Simulation summary

When orthorhombic Ni2Cu3 in Immm, #71 is calculated with r²SCAN, the ΔH_f is 0.04 eV/atom.

We ran HSE06+D3 on tetragonal C2HgN2 in I-42d, #122 and found that its calculated energy gap is 6.26 eV.

We ran GGA-PBEsol on orthorhombic InAlAsSb in Pmc21, #26 and found that its polycrystalline shear modulus in the Voigt-Reuss-Hill approximation is 27.01 GPa, its Hill-averaged Young's modulus is 69.54 GPa, its ν_H is 0.287, its estimated Vickers hardness (empirical correlation) is 4.078 GPa and its polycrystalline P-wave velocity is 4.279 km s⁻¹.

When tetragonal HfTi3V8N4 in I4mm, #107 is calculated with GGA-PBEsol, the volume is 11.7 A^3/atom.

When monoclinic Hg4SSeTe2 in C2/m, #12 is calculated with GGA-PBEsol, the DOS within ~0.2 eV of E_F is 0.525 states/eV per atom.

We ran rev-vdW-DF2 on tetragonal Co4AgRu5 in P4/mmm, #123 (cell parameters taken from Co4AgAl5) and found that its DOS within ~0.2 eV of E_F is 1.503 states/eV per atom, its spin polarization near E_F is -42.98 % and its maximum site-projected spin moment is 1.180 μ_B.

We ran PBE0 on rhombohedral Ge4SSe2Te in R3m, #160 and found that its calculated energy gap is 1.09 eV.

We ran PET-MAD-S 1.6 (machine-learned potential) on tetragonal Sr2Zn3Ga4Si in P-4m2, #115 (ε_biax = -1.6% in the (001) plane) and found that its energy relative to the unstrained structure is 2.767 meV atom⁻¹ and its average in-plane stress (tensile positive) is -1.440 GPa.

When monoclinic Gd6GeTe3Se2 in C2/m, #12 is calculated with HSE (remark: not the ground state), the volume is 27.7 A^3/atom.

We ran HSE on rhombohedral NaLu2NbO6 in R3, #146 (75% unlike-species pairs, R3 ordering) and found that its lattice constant a is 5.527 Å, its c lattice constant is 14.85 Å, its calculated density is 7.123 g/cm³ and its nearest-neighbor distance averaged over all atoms is 2.067 Å.

When rhombohedral KLiAuAs in R3m, #160 is calculated with mBEEF, the DOS within ~0.2 eV of E_F is 0.053 states/eV per atom.

We ran MACE-MPA-0 (machine-learned potential) on monoclinic Sn4Zn2S3Se3 in C2/m, #12 (at 3 GPa) and found that its volume is 22.6 A^3/atom.

We ran PET-OMat-S (machine-learned potential) on rhombohedral MgLa2SiO6 in R-3, #148 (ε_biax = -1.2% in the (0001) plane) and found that its volume is 11.1 A^3/atom.

We ran AM05 on orthorhombic HfNbLiCuSn4 in Pmm2, #25 (remark: doubtful: it includes the strain energy of another functional's geometry) and found that its ΔH_f is -0.17 eV/atom.

When trigonal Ga2AlNAs2 in P3m1, #156 is calculated with vdW-DF2, the volume is 21.1 A^3/atom.

We ran GGA-PBEsol on VPt in Pm-3m and found that its DOS within ~0.2 eV of E_F is 1.779 states/eV per atom, its Fermi velocity averaged over the Fermi surface is 3.054 10⁵ m/s, its spin polarization near E_F is 42.00 % and its maximum site-projected spin moment is 1.514 μ_B.

When SrGeP2O8 in C2/m (+1.2% biaxial strain in the (001) plane) is calculated with r²SCAN, the volume is 12.4 A^3/atom. Experiment gives unstrained SrGeP2O8 (C2/c) a volume of 12.17 Å³/atom (293 K, diffraction).

We ran MN15 on monoclinic Be2Si2P3As in Pm, #6 (50% unlike-species pairs, P1 ordering) and found that its calculated energy gap is 2.15 eV.

When tetragonal In4GeS3 in I4/mmm, #139 is calculated with MS-PBEl (remark: doubtful: it includes the strain energy of another functional's geometry), the ΔH_f is -0.24 eV/atom.

We ran DFT-LDA on anti-CdCl2-type Cs2O (ε_biax = +3% in the (0001) plane) (remark: without LO-TO splitting) and found that its ω_max(Γ) is 300 cm⁻¹.

We ran r²SCAN on trigonal CaTiAs2O8 in P-3, #147 and found that its volume is 13.5 A^3/atom.

We ran GGA-PBEsol on rhombohedral CsRb3Gd4Se8 in R-3m, #166 and found that its net spin moment is 1.75 μB per atom.

We ran HSE on monoclinic CaSrO4 in C2/m, #12 (at 12 GPa) (remark: doubtful: two programs disagree under PBEsol) and found that its directional harmonic mean hole mass ⟨1/m_h*⟩⁻¹ is 2.006 mₑ.

When La2Rh4FeP3 in P-4m2 is calculated with GGA-PBEsol, the lowest ω_opt(Γ) (< 0 if imaginary) is 92.30 cm⁻¹.